1. δ-GaSe (P6_3mc), -2% strain applied along the [11-20] axis: rVV10 (remark: without LO-TO splitting) highest phonon wavenumber at q = 0 (without LO–TO splitting) 291 cm⁻¹ [experiment: unstrained GaSe (ε, P-6m2): highest zone-centre phonon 308 cm⁻¹ (298 K, A1' mode, Raman)]
2. AlInSbBi (Pmm2): vdW-DF2 (remark: without LO-TO splitting) highest phonon wavenumber at q = 0 (without LO–TO splitting) 259 cm⁻¹
3. NbPtCu4 (F-43m), (110) in-plane biaxial strain of +1.6%, no out-of-plane cell relaxation: r²SCAN (remark: without LO-TO splitting) highest phonon wavenumber at q = 0 (without LO–TO splitting) 358 cm⁻¹
4. TaWMo4 (Cmmm), ε_biax = -2% in the (010) plane: EAM (force field) (remark: without LO-TO splitting) highest phonon wavenumber at q = 0 (without LO–TO splitting) 279 cm⁻¹
5. Li3HF2 (Immm): SevenNet-0 (machine-learned potential) (remark: without LO-TO splitting) highest phonon wavenumber at q = 0 (without LO–TO splitting) 1061 cm⁻¹
6. Mg2ZnHg3Se3Te3 (Cm): r²SCAN (remark: without LO-TO splitting) highest phonon wavenumber at q = 0 (without LO–TO splitting) 237 cm⁻¹
7. SC16 GaAs (Pa-3): r²SCAN (remark: without LO-TO splitting) highest phonon wavenumber at q = 0 (without LO–TO splitting) 254 cm⁻¹ [experiment: GaAs (F-43m): highest zone-centre phonon 267.5 cm⁻¹ (zone-centre TO phonon)]
8. HfSc3Ga4Sb4 (I4mm): r²SCAN (remark: without LO-TO splitting) highest phonon wavenumber at q = 0 (without LO–TO splitting) 257 cm⁻¹